Relaxed structures from a DFT study of Fe on Ta's site in SrBi2Ta2O9 (Cmc21)

They can include metastable forms and reference structures, such as a clean host or a free molecule. Learned potentials proposed many of the starting structures, and made any amorphous part.

A periodic cell (Bi16FeO72Sr8Ta15, charge +2, atomic moments summing to 1 μB), relaxed in r2SCAN with forces of up to 0.46 eV/Å left:
112
Lattice="0 0 -11.1166 0 11.1055 -5.5583 12.5713 -2.7764 0" pbc="T T T"
O 10.496 8.392 -15.478
O 1.699 8.345 -15.431
O 6.314 8.424 -15.105
O 8.625 4.516 -14.132
O 0.01 6.719 -14.082
Sr 12.55 6.923 -14.053
O 3.959 7.318 -14.145
Ta 10.484 4.173 -14.021
Ta 2.089 6.932 -14.042
Bi 5 4.044 -13.553
Bi 7.516 6.793 -13.55
Bi 5.032 9.557 -13.504
O 10.522 2.713 -12.711
O 2.085 5.52 -12.677
O 1.742 8.327 -12.672
O 10.474 8.276 -12.736
O 1.73 2.747 -12.64
O 10.884 5.518 -12.638
O 6.292 2.691 -12.378
O 6.271 5.485 -12.327
O 6.31 8.242 -12.328
O 0.127 10.055 -11.456
O 3.985 3.823 -11.421
O 3.941 9.419 -11.45
O 8.613 1.044 -11.309
O 8.643 6.553 -11.269
Ta 10.464 6.923 -11.252
Sr 0.018 1.403 -11.244
Ta 10.45 1.364 -11.239
Ta 2.128 4.147 -11.202
O 0.048 4.319 -11.222
Sr 0.02 6.863 -11.246
Ta 2.061 9.625 -11.157
Bi 5.071 1.56 -10.96
Bi 7.475 -1.195 -10.804
Bi 5.033 7.098 -10.756
Bi 7.523 4.344 -10.735
O 10.515 2.841 -9.951
O 10.534 8.378 -9.951
O 2.031 0.091 -9.892
O 2.151 5.614 -9.908
O 10.99 5.609 -9.888
O 10.844 0.006 -9.843
O 1.877 2.77 -9.811
O 1.695 8.359 -9.849
O 6.215 0.12 -9.58
O 6.21 2.849 -9.555
O 6.287 8.434 -9.568
O 6.242 5.637 -9.529
O 8.656 4.584 -8.623
O 3.966 7.366 -8.561
Ta 10.329 -1.354 -8.463
O 8.526 -1.057 -8.524
O 0.06 1.167 -8.497
Fe 1.762 1.447 -8.544
Sr 0.01 4.171 -8.462
Ta 10.5 4.196 -8.479
O 0.049 6.703 -8.485
Ta 2.113 6.938 -8.385
Sr 0.008 9.753 -8.385
Bi 7.462 1.279 -8.027
Bi 7.567 6.831 -7.956
Bi 4.997 9.521 -8.008
Bi 5.045 4.145 -7.949
O 3.46 0.702 -7.644
O 2.274 0.139 -7.228
O 1.724 2.743 -7.162
O 10.463 2.739 -7.177
O 10.453 8.277 -7.171
O 10.84 -0.047 -7.1
O 2.195 5.514 -7.123
O 10.871 5.527 -7.089
O 1.74 8.321 -7.064
O 6.249 -0.07 -6.797
O 6.219 2.68 -6.839
O 6.274 5.492 -6.799
O 6.31 8.3 -6.775
O 8.604 1.042 -5.762
O 0.018 4.376 -5.791
O 8.616 6.579 -5.794
Sr 12.553 -1.353 -5.668
Ta 10.446 1.388 -5.701
O 3.971 3.771 -5.742
Ta 2.091 4.081 -5.72
Sr 0.011 6.927 -5.674
Ta 10.477 6.942 -5.687
O 12.564 7.187 -5.744
O 3.962 9.382 -5.712
Ta 2.111 9.766 -5.618
Bi 7.528 -1.187 -5.206
Bi 4.994 1.607 -5.187
Bi 4.98 7.17 -5.158
Bi 7.577 4.368 -5.141
O 2.152 0.051 -4.401
O 10.492 2.829 -4.385
O 2.1 5.55 -4.366
O 10.872 0.045 -4.317
O 1.695 2.777 -4.321
O 10.855 5.585 -4.309
O 6.258 0.093 -3.988
O 6.327 2.872 -4.003
O 6.279 5.676 -4.001
O 8.623 -1.005 -3.014
O 3.962 1.812 -2.992
Ta 10.477 -1.362 -2.914
O 0.015 1.168 -2.943
Ta 2.106 1.412 -2.892
Sr 0.021 4.171 -2.896
Bi 7.535 1.232 -2.504
O 2.13 -0.053 -1.602
O 10.865 -0.03 -1.522
O 6.224 -0.005 -1.216

A periodic cell (Bi16FeO72Sr8Ta15, charge +2, atomic moments summing to 2.8 μB), relaxed in r2SCAN with forces of up to 0.18 eV/Å left:
112
Lattice="0 0 -11.1166 0 11.1055 -5.5583 12.5713 -2.7764 0" pbc="T T T"
O 10.573 8.377 -15.488
O 1.709 8.343 -15.416
O 6.292 8.448 -15.102
O 8.644 4.512 -14.139
O 0.042 6.671 -14.065
O 3.955 7.318 -14.126
Ta 10.497 4.179 -14.017
Ta 2.097 6.941 -13.989
Sr 0.022 9.754 -14.003
Bi 5.007 4 -13.537
Bi 7.518 6.783 -13.513
Bi 4.994 9.559 -13.491
O 10.501 2.696 -12.73
O 2.176 5.454 -12.707
O 10.484 8.259 -12.739
O 1.696 2.736 -12.642
O 10.891 5.498 -12.64
O 1.72 8.286 -12.643
O 6.269 2.671 -12.313
O 6.259 5.454 -12.319
O 6.29 8.24 -12.324
O 3.954 9.347 -11.357
O 8.611 1.022 -11.331
O 3.953 3.644 -11.306
O 0.039 4.366 -11.257
O 8.63 6.524 -11.329
Ta 2.097 9.755 -11.278
O 0.014 9.952 -11.308
Sr 0.008 1.38 -11.212
Ta 10.449 1.368 -11.246
Ta 2.071 4.11 -11.193
Sr 0.018 6.929 -11.215
Ta 10.482 6.928 -11.24
Bi 7.485 -1.212 -10.773
Bi 5.061 1.625 -10.752
Bi 7.555 4.395 -10.73
Bi 5.009 7.146 -10.747
O 10.859 0.019 -9.856
O 1.988 0.064 -9.865
O 10.492 2.831 -9.949
O 2.152 5.594 -9.941
O 10.892 5.586 -9.863
O 1.741 8.376 -9.882
O 10.454 8.381 -9.946
O 1.722 2.745 -9.83
O 6.238 0.139 -9.556
O 6.267 2.873 -9.507
O 6.256 5.656 -9.53
O 6.289 8.433 -9.543
O 3.741 1.601 -8.663
O 8.587 -1.061 -8.567
O 8.631 4.554 -8.563
Ta 10.41 -1.368 -8.468
O 0.076 1.206 -8.465
Fe 2.014 1.381 -8.482
Sr 0.021 4.152 -8.464
Ta 10.477 4.175 -8.467
O 0.035 6.72 -8.511
Ta 2.111 6.977 -8.464
O 3.973 7.34 -8.54
Sr 0.025 9.724 -8.457
Bi 7.533 6.808 -7.965
Bi 4.98 9.532 -7.971
Bi 7.504 1.269 -7.929
Bi 5.032 4.086 -7.928
O 2.101 -0.011 -7.211
O 1.799 2.638 -7.188
O 10.481 2.706 -7.178
O 2.153 5.463 -7.196
O 10.454 8.263 -7.165
O 10.843 -0.058 -7.09
O 10.875 5.508 -7.074
O 1.756 8.294 -7.059
O 6.254 -0.076 -6.769
O 6.266 2.695 -6.777
O 6.256 5.492 -6.773
O 6.298 8.284 -6.766
O 8.614 1.043 -5.765
O 3.961 3.764 -5.788
O 0.048 4.326 -5.837
O 0.02 9.934 -5.774
Sr 0.023 1.375 -5.701
Ta 10.465 1.367 -5.687
Ta 2.103 4.159 -5.687
O 8.624 6.575 -5.743
Sr 0.018 6.923 -5.679
Ta 10.478 6.915 -5.686
O 3.955 9.384 -5.715
Ta 2.092 9.728 -5.635
Bi 7.524 -1.207 -5.173
Bi 4.993 1.58 -5.168
Bi 4.999 7.152 -5.154
Bi 7.544 4.364 -5.147
O 2.125 0.051 -4.378
O 10.551 2.817 -4.399
O 2.12 5.574 -4.397
O 10.883 0.03 -4.316
O 1.71 2.788 -4.341
O 10.904 5.575 -4.305
O 6.248 0.09 -3.97
O 6.292 2.876 -3.972
O 6.253 5.661 -3.983
O 8.624 -0.978 -2.987
O 0.005 1.146 -2.962
O 3.946 1.797 -2.994
Ta 10.477 -1.376 -2.902
Ta 2.092 1.401 -2.895
Sr 0.004 4.152 -2.885
Bi 7.517 1.212 -2.426
O 2.136 -0.048 -1.581
O 10.88 -0.043 -1.514
O 6.187 -0.03 -1.176

A periodic cell (Bi16FeO72Sr8Ta15, charge +2, atomic moments summing to 4.7 μB), relaxed in r2SCAN with forces of up to 0.21 eV/Å left:
112
Lattice="0 0 -11.1166 0 11.1055 -5.5583 12.5713 -2.7764 0" pbc="T T T"
O 10.422 8.392 -15.508
O 1.694 8.371 -15.425
O 6.342 8.406 -15.103
O 8.627 4.511 -14.141
O 0.02 6.718 -14.087
O 3.953 7.324 -14.139
Ta 10.48 4.176 -14.022
Sr 12.531 6.944 -14.049
Ta 2.087 6.981 -14.041
Bi 5.021 4.034 -13.552
Bi 7.523 6.782 -13.549
Bi 5.036 9.541 -13.482
O 10.515 2.718 -12.718
O 1.722 2.764 -12.651
O 2.103 5.53 -12.701
O 1.721 8.34 -12.673
O 10.381 8.254 -12.733
O 10.882 5.52 -12.636
O 6.297 2.684 -12.373
O 6.281 5.466 -12.332
O 6.322 8.226 -12.311
O 0.119 10.067 -11.454
O 3.969 3.819 -11.411
O 3.926 9.344 -11.416
O 8.613 1.051 -11.299
Ta 2.126 4.2 -11.254
O 0.05 4.351 -11.25
Sr 12.564 -1.361 -11.246
Ta 10.449 1.368 -11.233
Sr 12.569 4.106 -11.242
O 8.631 6.528 -11.243
Ta 10.444 6.922 -11.248
Ta 2.054 9.636 -11.146
Bi 5.092 1.528 -10.96
Bi 5.02 7.107 -10.75
Bi 7.53 -1.191 -10.739
Bi 7.519 4.326 -10.736
O 10.522 2.852 -9.952
O 10.526 8.386 -9.961
O 10.858 0.025 -9.856
O 2.152 5.623 -9.921
O 10.985 5.613 -9.879
O 2.053 0.122 -9.848
O 1.806 2.779 -9.84
O 1.668 8.364 -9.844
O 6.234 0.127 -9.575
O 6.209 2.848 -9.558
O 6.292 8.428 -9.564
O 6.236 5.621 -9.523
O 8.561 -1.003 -8.586
Fe 1.769 1.507 -8.587
O 8.653 4.576 -8.607
O 3.95 7.38 -8.572
O 12.498 -1.656 -8.471
Ta 10.395 -1.374 -8.459
Sr 12.56 1.403 -8.465
Ta 10.491 4.203 -8.475
O 0.055 6.701 -8.478
Ta 2.104 6.943 -8.39
Sr 12.568 6.985 -8.386
Bi 7.494 1.254 -8.02
Bi 5.065 4.128 -7.975
Bi 7.56 6.826 -7.959
Bi 5.015 9.535 -8.001
O 3.607 0.574 -7.507
O 2.336 0.146 -7.24
O 1.735 2.693 -7.212
O 10.472 2.741 -7.176
O 2.199 5.49 -7.152
O 10.459 8.273 -7.183
O 10.805 -0.036 -7.087
O 10.886 5.527 -7.088
O 1.74 8.328 -7.05
O 6.286 -0.087 -6.782
O 6.227 2.674 -6.835
O 6.271 5.48 -6.799
O 6.302 8.278 -6.782
O 0.04 4.363 -5.817
O 8.612 6.557 -5.815
Sr 12.546 -1.341 -5.687
O 8.599 1.064 -5.737
Ta 10.437 1.387 -5.702
O 3.953 3.747 -5.747
Ta 2.102 4.134 -5.686
Sr 12.566 4.154 -5.674
Ta 10.465 6.942 -5.689
O 12.566 7.211 -5.729
O 3.949 9.393 -5.713
Ta 2.104 9.776 -5.629
Bi 7.539 -1.208 -5.203
Bi 5.01 1.595 -5.196
Bi 7.565 4.351 -5.164
Bi 5.013 7.168 -5.167
O 2.157 0.058 -4.396
O 10.519 2.836 -4.389
O 2.112 5.573 -4.383
O 10.873 0.052 -4.315
O 1.696 2.78 -4.34
O 10.857 5.592 -4.311
O 6.267 0.081 -3.984
O 6.329 2.865 -3.999
O 6.283 5.663 -4.004
O 8.622 -1.009 -3.013
O 3.957 1.81 -2.991
Ta 10.475 -1.36 -2.917
O 0.015 1.173 -2.948
Ta 2.104 1.424 -2.895
Sr 12.568 1.401 -2.899
Bi 7.535 1.221 -2.496
O 2.123 -0.032 -1.587
O 10.857 -0.026 -1.526
O 6.232 -0.008 -1.21

A periodic cell (Bi16FeO72Sr8Ta15, charge +3, atomic moments summing to 3.7 μB), relaxed in r2SCAN with forces of up to 0.22 eV/Å left:
112
Lattice="0 0 -11.1166 0 11.1055 -5.5583 12.5713 -2.7764 0" pbc="T T T"
O 1.68 8.361 -15.454
O 10.485 8.388 -15.495
O 6.333 8.352 -15.075
O 8.635 4.504 -14.064
O 0.086 6.68 -14.099
Sr 12.568 7.017 -14.082
O 3.958 7.669 -14.097
Ta 10.491 4.188 -14.027
Ta 2.065 7.003 -14.031
Bi 4.978 3.958 -13.534
Bi 7.592 6.625 -13.504
Bi 5.25 9.411 -13.517
O 10.55 2.72 -12.719
O 1.717 2.756 -12.656
O 2.213 5.532 -12.713
O 10.936 5.532 -12.664
O 1.659 8.34 -12.678
O 10.542 8.289 -12.737
O 6.229 2.642 -12.315
O 6.271 5.399 -12.29
O 6.362 8.149 -12.284
O 3.918 9.646 -11.862
O 8.649 6.513 -11.353
O 8.61 1.024 -11.301
O 3.955 3.693 -11.315
O 0.067 4.372 -11.252
Ta 10.461 6.929 -11.259
Ta 2.047 9.759 -11.292
O 0.085 10.009 -11.308
Sr 0.033 1.396 -11.214
Ta 10.453 1.372 -11.249
Ta 2.103 4.18 -11.23
Sr 0.029 6.928 -11.224
Bi 7.457 -1.235 -10.776
Bi 4.868 1.573 -10.795
Bi 7.474 4.192 -10.727
Bi 5.072 6.969 -10.668
O 10.501 2.836 -9.953
O 10.453 8.389 -9.966
O 10.861 0.027 -9.866
O 2.087 0.104 -9.912
O 2.194 5.626 -9.945
O 10.925 5.611 -9.888
O 1.909 8.424 -9.934
O 1.753 2.782 -9.821
O 6.209 2.727 -9.539
O 6.246 5.545 -9.531
O 6.293 8.375 -9.531
O 5.996 -0.135 -9.427
O 0.05 1.237 -8.558
O 8.637 4.528 -8.553
O 0.079 6.768 -8.587
Ta 10.406 -1.347 -8.473
O 8.58 -1.031 -8.543
Fe 1.978 1.504 -8.477
O 3.71 1.706 -8.49
Sr 0.017 4.186 -8.467
Ta 10.492 4.198 -8.486
O 4.02 7.293 -8.499
Ta 2.135 6.978 -8.432
Sr 0.036 9.729 -8.439
Bi 7.495 1.197 -7.917
Bi 4.964 3.953 -7.905
Bi 7.569 6.699 -7.913
Bi 4.973 9.48 -7.901
O 1.912 0.146 -7.276
O 1.683 2.753 -7.169
O 10.563 2.751 -7.179
O 2.149 5.516 -7.165
O 10.48 8.275 -7.178
O 10.853 -0.013 -7.102
O 10.893 5.532 -7.107
O 1.749 8.33 -7.102
O 6.271 -0.189 -6.777
O 6.267 2.636 -6.76
O 6.23 5.425 -6.753
O 6.316 8.226 -6.703
O 8.607 1.102 -5.85
O 3.959 3.727 -5.805
O 8.634 6.545 -5.808
O 3.954 9.33 -5.765
O 0.012 9.963 -5.755
Sr 0.005 1.442 -5.717
Ta 10.462 1.395 -5.703
Ta 2.108 4.164 -5.684
O 0.059 4.394 -5.742
Ta 10.486 6.936 -5.696
Sr 0.014 6.95 -5.71
Ta 2.105 9.78 -5.629
Bi 7.496 4.271 -5.179
Bi 5.005 7.08 -5.197
Bi 7.555 -1.289 -5.064
Bi 4.956 1.514 -5.133
O 2.222 0.097 -4.447
O 10.509 2.839 -4.385
O 2.27 5.626 -4.383
O 10.842 0.051 -4.326
O 1.726 2.823 -4.321
O 10.884 5.578 -4.312
O 6.255 0.06 -3.969
O 6.272 2.838 -3.97
O 6.248 5.607 -3.981
O 8.619 -1.033 -2.982
O 0.02 1.154 -3.011
O 3.962 1.793 -2.994
Ta 10.489 -1.374 -2.913
Ta 2.091 1.418 -2.906
Sr 12.569 1.386 -2.907
Bi 7.487 1.205 -2.4
O 2.126 -0.048 -1.625
O 10.885 -0.031 -1.531
O 6.221 -0.081 -1.154

A periodic cell (Bi16FeO72Sr8Ta15, charge +1, atomic moments summing to 3.9 μB), relaxed in r2SCAN with forces of up to 0.32 eV/Å left:
112
Lattice="0 0 -11.1166 0 11.1055 -5.5583 12.5713 -2.7764 0" pbc="T T T"
O 10.414 8.396 -15.517
O 1.712 8.355 -15.426
O 6.352 8.389 -15.115
O 3.959 7.255 -14.154
O 8.629 4.504 -14.143
O 0.008 6.72 -14.08
Ta 10.486 4.176 -14.018
Sr 12.566 6.942 -14.047
Ta 2.102 6.953 -14.043
Bi 5.02 4.023 -13.574
Bi 7.498 6.828 -13.559
Bi 4.975 9.626 -13.491
O 10.523 2.709 -12.722
O 2.088 5.514 -12.685
O 10.367 8.247 -12.739
O 1.74 8.327 -12.669
O 1.704 2.748 -12.624
O 10.878 5.515 -12.629
O 6.3 2.688 -12.374
O 6.269 5.484 -12.339
O 6.307 8.255 -12.315
O 0.099 10.06 -11.459
O 3.966 3.803 -11.406
O 3.928 9.396 -11.404
O 8.611 1.05 -11.298
Sr 0.003 1.402 -11.216
Ta 10.447 1.366 -11.233
Ta 2.126 4.176 -11.236
O 0.049 4.34 -11.223
O 8.631 6.53 -11.23
Sr 0.009 6.88 -11.245
Ta 10.45 6.924 -11.247
Ta 2.055 9.661 -11.173
Bi 5.089 1.537 -10.958
Bi 5.03 7.123 -10.773
Bi 7.526 -1.201 -10.728
Bi 7.52 4.354 -10.748
O 10.515 2.853 -9.958
O 10.532 8.391 -9.963
O 10.85 0.03 -9.852
O 2.071 0.09 -9.884
O 2.154 5.603 -9.91
O 10.987 5.615 -9.875
O 1.678 8.375 -9.866
O 1.835 2.753 -9.802
O 6.225 0.12 -9.573
O 6.216 2.849 -9.566
O 6.296 8.43 -9.572
O 6.229 5.632 -9.536
O 8.571 -0.997 -8.584
O 8.656 4.577 -8.614
O 3.949 7.381 -8.581
O 12.501 -1.655 -8.483
Ta 10.417 -1.378 -8.455
Sr 12.562 1.393 -8.459
Fe 1.832 1.48 -8.536
Ta 10.496 4.199 -8.478
O 0.051 6.697 -8.498
Ta 2.106 6.953 -8.397
Sr 0.006 9.762 -8.387
Bi 7.494 1.251 -8.024
Bi 5.071 4.12 -7.973
Bi 7.554 6.814 -7.968
Bi 5.019 9.538 -8.004
O 3.593 0.697 -7.539
O 2.263 0.172 -7.234
O 10.468 2.73 -7.188
O 1.706 2.76 -7.164
O 10.459 8.261 -7.189
O 10.813 -0.046 -7.078
O 2.196 5.522 -7.13
O 10.89 5.517 -7.086
O 1.728 8.323 -7.066
O 6.265 -0.071 -6.787
O 6.223 2.663 -6.835
O 6.276 5.472 -6.807
O 6.313 8.281 -6.798
O 8.602 1.058 -5.759
O 3.962 3.77 -5.752
O 0.016 4.379 -5.797
O 8.617 6.553 -5.818
Sr 0.003 1.432 -5.687
Ta 10.449 1.388 -5.698
Ta 2.102 4.111 -5.705
Sr 0.008 6.928 -5.666
Ta 10.468 6.937 -5.687
O 12.565 7.198 -5.728
O 3.963 9.381 -5.725
Ta 2.119 9.771 -5.625
Bi 7.537 -1.211 -5.22
Bi 4.989 1.582 -5.24
Bi 5.02 7.163 -5.171
Bi 7.574 4.339 -5.15
O 2.129 0.057 -4.381
O 10.5 2.841 -4.394
O 2.076 5.564 -4.369
O 10.872 0.054 -4.308
O 1.707 2.788 -4.317
O 10.86 5.594 -4.304
O 6.269 0.075 -3.998
O 6.327 2.863 -3.997
O 6.284 5.655 -4.004
O 8.628 -1.013 -3.013
Ta 10.482 -1.364 -2.913
O 0.008 1.175 -2.94
Ta 2.11 1.417 -2.884
O 3.954 1.806 -2.941
Sr 0.009 4.175 -2.896
Bi 7.535 1.214 -2.507
O 2.117 -0.048 -1.594
O 10.86 -0.034 -1.515
O 6.234 -0.008 -1.216

A periodic cell (Bi16FeO72Sr8Ta15, charge +1, atomic moments summing to 3.8 μB), relaxed in r2SCAN with forces of up to 0.39 eV/Å left:
112
Lattice="0 0 -11.1166 0 11.1055 -5.5583 12.5713 -2.7764 0" pbc="T T T"
O 10.481 8.359 -15.458
O 1.671 8.368 -15.413
O 6.297 8.433 -15.097
O 3.956 7.31 -14.152
O 8.649 4.494 -14.124
O 0.021 6.682 -14.105
Ta 2.09 6.987 -14.077
Ta 10.509 4.157 -14.004
Sr 0.003 9.71 -13.981
Bi 5.06 4.036 -13.586
Bi 7.56 6.771 -13.494
Bi 5.015 9.514 -13.517
O 2.121 5.451 -12.828
O 10.602 2.696 -12.671
O 10.431 8.247 -12.699
O 1.729 2.736 -12.616
O 10.882 5.487 -12.62
O 1.727 8.226 -12.614
O 6.314 2.683 -12.396
O 6.299 5.443 -12.336
O 6.306 8.227 -12.325
O 4.005 3.791 -11.416
O 8.627 1.054 -11.293
Ta 2.174 4.272 -11.332
O 8.637 6.504 -11.296
O 3.967 9.259 -11.263
O 0.013 9.938 -11.316
Ta 10.453 1.346 -11.21
Sr 0.052 1.399 -11.19
Sr 0.006 6.908 -11.193
Ta 10.488 6.906 -11.213
Ta 2.118 9.703 -11.229
O 0.144 4.275 -11.113
Bi 5.03 1.595 -10.95
Bi 7.476 -1.202 -10.765
Bi 7.536 4.347 -10.734
Bi 5.004 7.153 -10.72
O 2.238 5.717 -10.037
O 10.523 2.801 -9.912
O 10.481 8.357 -9.909
O 1.993 0.043 -9.81
O 10.854 -0.013 -9.833
O 1.989 2.891 -9.78
O 10.911 5.563 -9.842
O 1.675 8.362 -9.818
O 6.193 0.116 -9.563
O 6.19 2.85 -9.572
O 6.279 5.635 -9.509
O 6.314 8.429 -9.537
O 3.182 2.289 -9.137
O 8.638 4.528 -8.555
O 12.568 -1.661 -8.453
O 8.561 -1.052 -8.518
O 0.04 6.662 -8.483
O 3.981 7.341 -8.52
Ta 10.381 -1.387 -8.434
Sr 0.016 4.132 -8.425
Ta 10.485 4.164 -8.442
Ta 2.109 6.976 -8.444
Sr 0.027 9.733 -8.42
Fe 1.824 1.26 -8.329
Bi 7.456 1.26 -8.02
Bi 5.048 4.15 -7.988
Bi 7.577 6.802 -7.957
Bi 5.031 9.533 -7.987
O 2.143 5.395 -7.254
O 2.225 -0.127 -7.119
O 10.837 -0.067 -7.067
O 1.659 2.587 -7.066
O 10.467 2.708 -7.137
O 10.887 5.5 -7.07
O 10.428 8.264 -7.142
O 1.754 8.283 -7.029
O 6.203 2.67 -6.855
O 6.241 -0.084 -6.788
O 6.295 5.488 -6.773
O 6.326 8.276 -6.757
O 3.948 3.757 -5.776
O 0.013 4.356 -5.768
O 8.64 6.534 -5.767
O 12.565 7.186 -5.76
O 8.597 1.013 -5.748
Ta 10.444 1.354 -5.675
Ta 2.094 4.116 -5.719
Sr 0.006 6.905 -5.682
Ta 10.5 6.924 -5.663
O 3.955 9.379 -5.698
Sr 12.551 -1.418 -5.633
Ta 2.11 9.769 -5.627
Bi 7.532 -1.185 -5.213
Bi 4.997 1.602 -5.193
Bi 7.598 4.375 -5.17
Bi 5.029 7.136 -5.178
O 2.115 5.606 -4.459
O 2.112 0.019 -4.325
O 10.873 0.015 -4.294
O 1.711 2.797 -4.295
O 10.486 2.785 -4.35
O 10.889 5.561 -4.29
O 6.259 0.096 -3.997
O 6.325 2.864 -4.024
O 6.306 5.662 -3.995
O 8.631 -0.996 -2.99
O 3.965 1.78 -2.982
Ta 10.476 -1.381 -2.877
O 0.004 1.152 -2.923
Ta 2.111 1.418 -2.889
Sr 0.001 4.152 -2.914
Bi 7.547 1.212 -2.496
O 2.131 -0.024 -1.539
O 10.894 -0.038 -1.489
O 6.271 -0.051 -1.235
